Computed values

Compound & Space group & System & measured & Method & Remark & Result \\
\hline
Sc4ZrLi5 & P4/mmm & - & - & r2SCAN meta-GGA & - & bulk modulus B 40 GPa \\
monoclinic Pt6Mn5Ru & C2/m & - & - & DFT (PBEsol) & not the ground state & density of states within about 0.4 eV of the Fermi energy 1.066 states/eV per atom; spin polarization P close to the Fermi level 26.53 %; largest local spin magnetic moment μ_spin 3.441 Bohr magnetons \\
orthorhombic Pd5Zn3 & Cmmm & - & - & HSE06 hybrid DFT & - & calculated band gap 0.00 eV \\
cubic Ti5Ru3 & Im-3m & - & - & HSE06 hybrid DFT & - & bulk modulus B 203 GPa \\
BaSr2GaO4F & I4/mcm & - & - & SevenNet-l3i5+D3(BJ) (machine-learned potential) & - & modulus of rigidity (Hill average) 54.44 GPa; VRH Young's modulus 135.5 GPa; C11 149.0 GPa; C12 51.63 GPa; C13 54.23 GPa; C33 181.4 GPa \\
orthorhombic CsCN & Pmmn & - & - & r2SCAN meta-GGA & - & modulus of rigidity (Hill average) 2.88 GPa; VRH Young's modulus 8.03 GPa; VRH Poisson's ratio 0.393; longitudinal wave velocity of the polycrystalline aggregate 2.416 km/s; transverse wave speed c_T in a polycrystalline solid 1.015 km/s \\
tetragonal AuAlTe2 & I-42d & - & - & HSE06 hybrid DFT & - & calculated band gap 1.14 eV \\
trigonal In3Ga5Se5S3 & P3m1 & under 1 GPa & - & rev-vdW-DF2 & - & mean atomic volume 24.7 Å³ per atom \\
cubic Ni2AuIn & Pm-3m & - & - & HSE06 hybrid DFT & - & calculated band gap 0.00 eV \\
triclinic C24H18NPS & P-1 & under 2 GPa & - & DFT-LDA & - & calculated direct gap E_g,dir 2.602 eV \\
wolframite InTaO4 & - & uniaxially strained by -1% along [100] & unstrained InTaO4 (P2/c): volume = 11.98 Å³/atom (diffraction) & PET-OMat-S (machine-learned potential) & - & mean atomic volume 12.5 Å³ per atom \\
rhombohedral Ta3Tl2S6 & R32 & - & - & HSE06 hybrid DFT & - & calculated band gap 0.00 eV \\